Simulation summary

According to hybrid DFT (HSE06), YPaSe4 in P2/c has a calculated least direct gap of 2.28 eV.
Experimentally, LiH3O2 (C2/m) has a highest zone-centre phonon of 3570 cm⁻¹ (diffuse-reflectance infrared spectroscopy). At the PET-MAD, harmonic (on a structure that the potential relaxed and DFT didn't) level, LiOH·H2O in Cm shows a lowest optical phonon at Γ (negative if imaginary) by a learned potential of 157 cm⁻¹, a highest phonon at Γ without the LO shift by a learned potential of 3667 cm⁻¹, a lowest phonon among the waves that double the cell (negative if imaginary) by a learned potential of 73 cm⁻¹, a most imaginary phonon (negative, or 0 if there is none) by a learned potential of 0 cm⁻¹, a top of the phonon spectrum by a learned potential of 3683 cm⁻¹ and a mean phonon frequency by a learned potential of 1012 cm⁻¹.
At the DFT (r2SCAN) level, Pd3Zn4 in R-3m shows a net moment of 0.0 μB/atom.
At the DFT (r2SCAN) level, RhPtCd2H2 in P4/mmm shows a density of 11.65 g/cm³, a cohesive energy of 3.15 eV/atom and a states at Fermi level of 0.21 per eV per atom.
At the DFT (r2SCAN) level, NaCu2S2 in P-3m1 shows a density of 4.19 g/cm³, an energy above competing phases of -12 meV/atom, a cohesive energy of 3.60 eV/atom and a states at Fermi level of 0.64 per eV per atom.
According to hybrid DFT (HSE06), BaAuSeF in Cmme has a calculated least direct gap of 2.38 eV and a density of 7.51 g/cm³.
At the DFT-PBE level, ZrWSi in I4/mmm shows an energy of formation of -0.6 eV/atom.
At the r2SCAN+D4 level, MoPo2 in P63/mmc shows a net moment of 0.0 μB/atom.
According to DD-RSH-CAM with spin-orbit coupling, NaLu2AuO4 in R-3m has a calculated band gap of 4.3 eV.
At the DFT (r2SCAN) level, NaLiGeO3 in Pc shows an energy of formation of -2.0 eV/atom.
At the r2SCAN+U level, LiMnAsO4 in Pc shows an energy of formation of -1.9 eV/atom.
According to DFT (r2SCAN), LiMn4O5 in C2/m has a volume of 10 Å³/atom.
According to hybrid DFT (HSE06), Tl2PtS2 in Pbam has a calculated band gap of 0.5 eV.
At the r2SCAN+rVV10 level, KCuAlF6 in P-421m shows a largest atomic moment of 0.71 μB, a magnetisation of 0.00 T and a lead of parallel spins over the best other order of -110 meV per magnetic atom.
At the r2SCAN+U fit to orders, mean field level, Cs3CoFe3O8 in P1 (transition: Curie) shows a mean-field Curie temperature by the fit to orders of 1950 K.
At the DFT (r2SCAN) level, Hg4S3 in C2 shows a net moment of 0.0 μB/atom.
At the DFT (r2SCAN) level, Rb2SiF6 in Fm-3m shows a volume of 16 Å³/atom.
At the DFT (r2SCAN) level, Rb2PdCl4 in I4/mmm shows a largest atomic moment of 0.12 μB, a magnetisation of 0.01 T and a size of the spin polarisation at Fermi level of 11 %.
According to hybrid DFT (HSE06), NaSi2N3 in Cmc21 has a net moment of 0.0 μB/atom.
At the r2SCAN+U level, FeHPO3 in Pnma shows an energy of formation of -1.7 eV/atom.
At the a learned potential, which relaxed it where DFT didn't level, TlBaBrO2 in Cmcm shows a volume, as a learned potential alone relaxes it of 20.59 Å³ per atom, a formation energy, as a learned potential alone relaxes it of -1.798 eV per atom and an energy above rivals, as a learned potential alone relaxes it of 39 meV per atom.
According to DFT-PBE, HfTaGe in P4/nmm has a volume of 19 Å³/atom.
At the r2SCAN+U level, monoclinic LiVO3 in C2/c shows a volume of 12 Å³/atom.
At the DFT (r2SCAN) level, YCo3B2 in P6/mmm shows a bulk modulus of 210 GPa.